When MnGa2S4 (manganese thiogallate) (#82) is calculated with r2SCAN, at 300 K with vibrations, the vibrationally corrected r²SCAN volume at 300 K is 22.05 Å³/atom. As measured, MnGa2S4 (C2/c) has a volume of 20.77 Å³/atom (diffraction).
When kesterite-type Ag2ZnGeS4 is calculated with r2SCAN, at 300 K with vibrations, the vibrationally corrected r²SCAN volume at 300 K is 21.66 Å³/atom.
We ran r2SCAN, at 300 K with vibrations on epsilon-NiIn (P6/mmm) and found that its vibrationally corrected r²SCAN volume at 300 K is 17.22 Å³/atom.
We ran r2SCAN+rVV10, at 300 K with vibrations on SiSeS (#14) and found that its vibrationally corrected r²SCAN volume at 300 K is 25.07 Å³/atom.